Calculations on Ruddlesden-Popper Sr₂SnO₄ (space group I4/mmm, no. 139) with vdW-DF-C09 yield a ΔH_f of -2.65 eV per atom.

With r²SCAN, we obtain for MnCo₂Zn (space group Fm3̄m, no. 225) a ΔH_f of 0.00 eV per atom.

Calculations on BaCaPb (space group P4/nmm, no. 129) with PBEsol yield a ΔH_f of -0.62 eV per atom.

With MACE-MPA-0 (machine-learned potential), we obtain for Ca2YSe3 (space group P-3m1) a ΔH_f of -1.94 eV per atom.

Calculations on FeAu5 (space group Cmmm) with PET-OMat-S (machine-learned potential) (remark: not the ground state) yield a ΔH_f of 0.08 eV per atom.

With SevenNet-l3i5 (machine-learned potential), we obtain for Cu₆ZnO₈ (space group Fm3̄m, no. 225) a ΔH_f of -0.66 eV per atom.

When Sr2PbO4 (Pbam) is measured, the formation enthalpy is -1565 kJ/mol (powder, 298.15 K, isoperibol solution calorimetry in 6M HCl). Calculations on Sr₂PbO₄ (space group P2₁/c, no. 14) with HSE06 yield a ΔH_f of -2.00 eV per atom.

Calculations on Ta2Nb4As3Sb3 (space group Cm) with PBEsol yield a ΔH_f of -0.39 eV per atom.

Calculations on Zr₆FeIn₅ (space group Immm, no. 71) with PET-OMat-S (machine-learned potential) yield a ΔH_f of -0.24 eV per atom.

Calculations on Ta₂WCo₅Ni₄ (space group Pmm2, no. 25) with PBEsol yield a ΔH_f of -0.24 eV per atom.

With PBEsol, we obtain for TbLiS2 (space group R-3m) a ΔH_f of -1.87 eV per atom.

Calculations on ZnCdHg₄Se₂Te₄ (space group C2, no. 5) with MACE-MPA-0+D3(BJ) (machine-learned potential) (remark: doubtful: it relaxed to a cell whose proportions differ from the given one's by over 8%) yield a ΔH_f of -0.19 eV per atom.

With PBEsol, we obtain for ZrSnMoO₆ (space group Cm, no. 8) a ΔH_f of -2.28 eV per atom.

Calculations on Bi₂Sb₂Se₃Te₃ (space group Pm, no. 6) with MACE-MPA-0 (machine-learned potential) yield a ΔH_f of -0.02 eV per atom.

With PET-OMat-S (machine-learned potential), we obtain for Mn₄Co₂PdNi (space group Amm2, no. 38) a ΔH_f of -0.05 eV per atom.

Calculations on Sc₂Ni₂Ge₃ (space group Cmcm, no. 63) with PET-OMat-S (machine-learned potential) yield a ΔH_f of -0.68 eV per atom.

Calculations on Ba₃MgTa₂S₉ (space group P3̄m1, no. 164) with WC (remark: doubtful: it includes the strain energy of another functional's geometry) yield a ΔH_f of -1.64 eV per atom.

With LAK, we obtain for Al₄Ti₃O₁₂ (space group R3̄, no. 148) (remark: doubtful: it includes the strain energy of another functional's geometry) a ΔH_f of -3.31 eV per atom.

With MS0, we obtain for Co₅Ga (space group Cmmm, no. 65) (ferromagnetic configuration) (remark: doubtful: it includes the strain energy of another functional's geometry) a ΔH_f of -0.28 eV per atom.

Calculations on CrFe₅Al₂ (space group I4/mmm, no. 139) with rVV10 (remark: doubtful: it includes the strain energy of another functional's geometry) yield a ΔH_f of -0.15 eV per atom.

With r²SCAN, we obtain for AgSn (space group P6/mmm, no. 191) a ΔH_f of 0.18 eV per atom.

With rVV10, we obtain for C₄H₆N₂Se₂Ge (space group Pmmn, no. 59) (remark: doubtful: it relaxed to a cell whose proportions differ from the given one's by over 8%) a ΔH_f of 0.02 eV per atom.

With HSE06, we obtain for Ni₃Co₂ (space group Cmmm, no. 65) a ΔH_f of -0.07 eV per atom.

With TM, we obtain for AuSn₂Bi (space group R3̄m, no. 166) (remark: doubtful: it relaxed to a cell whose proportions differ from the given one's by over 8%) a ΔH_f of -0.02 eV per atom.